Computed values

Crystal & Symmetry & System & Method & Atomic volume [A^3/atom] & lab value \\
\hline
trigonal ScInAlN3 & P3m1 & - & rSCAN & 11 & - \\
Zr & Fm-3m & - & optB88-vdW & 23 & Zr (Im-3m): volume = 23.72 Å³/atom (diffraction) \\
cubic PtK2 & Fm-3m & - & LDA & 32 & - \\
α-magnesium bismuthide & - & - & PET-OMAD-S (machine-learned potential) & 28 & - \\
hexagonal TiNbCo6 & P-6m2 & - & SevenNet-l3i5 (machine-learned potential) & 12 & - \\
zincblende Si0.5Ge0.5 & - & under an applied pressure of 0.5 GPa & PBEsol & 21 & - \\
half-Heusler hafnium nickel tin & - & - & PET-OMAD-S (machine-learned potential) & 18 & volume = 18.77 Å³/atom (diffraction) \\
Ge2STe & R3m & -0.5% biaxial strain in the (0001) plane & rev-vdW-DF2 & 24 & - \\
wurtzite BeTe & P63mc & - & PBE+D3(BJ) & 22 & - \\
tetragonal platinum(II) sulfide & - & - & PET-OMAD-S (machine-learned potential) & 18 & volume = 18.36 Å³/atom (diffraction) \\
HfSiSe & P4/nmm & - & LDA & 17 & volume = 18.27 Å³/atom (diffraction) \\
kotulskite (PdTe) & P63/mmc & - & RPBE & 23 & volume = 21.17 Å³/atom (diffraction) \\
orthorhombic W2AgPt & Pmm2 & - & PBEsol & 15 & - \\
rhombohedral SnCN2 & R-3m & - & PBE & 17 & - \\
OsO2 & P42/mnm & -3% biaxial strain in the (110) plane & PET-OMat-S (machine-learned potential) & 11 & unstrained OsO2 (P42/mnm): volume = 10.75 Å³/atom (diffraction) \\
tetragonal B2NAs & P-4m2 & under an applied pressure of 9 GPa & PBEsol & 9 & - \\
δ-titanium hydride & - & (001) plane strained biaxially by +1% & PET-MAD-S 1.6 (machine-learned potential) & 7 & unstrained TiH2 (Fm-3m): volume = 7.42 Å³/atom (diffraction) \\
In2AlP3 & I-4m2 & - & LDA & 23 & - \\
copper (Cu) & - & - & r2SCAN & 11 & volume = 11.60 Å³/atom (diffraction) \\
wurtzite boron arsenide & P63mc & - & rSCAN & 14 & BAs (F-43m): volume = 13.63 Å³/atom (diffraction) \\
tetragonal aluminum phosphate (AlPO4) & I-4 & under an applied pressure of 4 GPa & PBEsol & 13 & AlPO4 (P3221) at ambient pressure: volume = 12.88 Å³/atom (298 K, diffraction) \\
cubic sodium hexafluoroantimonate (NaSbF6) & Fm-3m & under an applied pressure of 3 GPa & PET-OMAD-S (machine-learned potential) & 17 & NaSbF6 (Fm-3m) at ambient pressure: volume = 17.13 Å³/atom (diffraction) \\
trigonal NiTi2 & P-3m1 & - & PBEsol & 14 & NiTi2 (Fd-3m): volume = 14.94 Å³/atom (diffraction) \\
hexagonal TiTaCu2 & P-6m2 & - & SevenNet-0 (machine-learned potential) & 15 & - \\
2H-silicon carbide & P63mc & - & PET-OMat-S+D3(BJ) (machine-learned potential) & 10 & volume = 10.34 Å³/atom (diffraction) \\
tetragonal lithium calcium germanate (Li2CaGeO4) & I-42m & - & PBEsol & 11 & volume = 10.89 Å³/atom (diffraction) \\
cubic CoCuAl2 & Fm-3m & - & PET-OMAD-S (machine-learned potential) & 12 & - \\
cadmium telluride (CdTe) & - & (001) plane strained biaxially by +0.5% & PET-OMat-S+D3(BJ) (machine-learned potential) & 35 & unstrained CdTe (F-43m): volume = 34.01 Å³/atom (diffraction) \\
W4Nb & R-3m & - & PBEsol & 16 & - \\
tetragonal WMoCuAl5 & P4/mmm & - & r2SCAN & 14 & - \\
tetragonal InAl2N3 & I-4m2 & - & PBEsol & 12 & - \\
cubic silver sulfide (Ag2S) & Pn-3m & - & LAK & 28 & Ag2S (P21/c): volume = 18.95 Å³/atom (diffraction) \\